First-principles data

Crystal; Symmetry; Case; Functional; Average volume per atom [Å³ per atom]; experimental value
ordered In0.25Al0.75P0.5As0.5; Amm2; -; r2SCAN meta-GGA; 22.9; -
SnC (tin monocarbide); Imm2; -; DFT (PBEsol); 16.2; -
Al2Ir; C2/m; -; PET-OMat-S (machine-learned potential); 14.9; -
CaSnS2; P4/mmm; +3% biaxial strain in the (001) plane; B3LYP; 26.3; -
ordered Sc0.75Ga0.25N; I4/mmm; at p = 2.5 GPa; r2SCAN meta-GGA; 10.9; -
LiBaInBi2; I-4m2; -; r2SCAN meta-GGA; 32.1; -
ordered GaP0.8Sb0.2; Imm2; -; BLYP; 23.7; -
CaScCuTe3; Cmcm; -; r2SCAN meta-GGA; 26.8; -
Ta2W2MoN5; P3m1; -; DFT-LDA; 10.1; -
Cu2Ga2SeTe3; C2; -1.2% biaxial strain in the (001) plane; PET-OMat-S (machine-learned potential); 26.4; -
lonsdaleite elemental silicon; -; biaxially strained by +2% in the (11-20) plane; SCC-DFTB (tight binding); 21.0; unstrained Si (Fd-3m): volume 20.02 Å³/atom (300 K, diffraction)
FrCs3Br4; Cmmm; -; r2SCAN+D3(BJ)+SOC; 48.5; -
SrCaSc2Sb2O2; Pmm2; -; rVV10; 24.8; -
B4As3P; Cm; -; DFT (PBEsol); 13.1; -
Sr2Cu3Sn; R-3m; -; PET-OMat-S (machine-learned potential); 22.0; -
KAgO2; C2/c; -; r2SCAN meta-GGA; 19.7; -
MgS; P42/mnm; -; BEEF-vdW; 24.1; MgS (Fm-3m): volume 17.61 Å³/atom (diffraction)
PtRhIn2; P4/mmm; -; r2SCAN+rVV10+SOC; 16.8; -
B3 aluminum monophosphide; -; -; TM; 20.3; -
Pd3PtAg2S6; P-3m1; -; HSE06 hybrid DFT; 18.9; -
Sr2CaIn2As4; C2/m; -; r2SCAN meta-GGA; 29.2; -
PtAlGe; F-43m; -; r2SCAN meta-GGA; 17.3; -
Li4Sr3SnSiN6; Cm; -; r2SCAN meta-GGA; 13.4; -
Te4SbAs3I4; Cm; -; rVV10; 34.9; -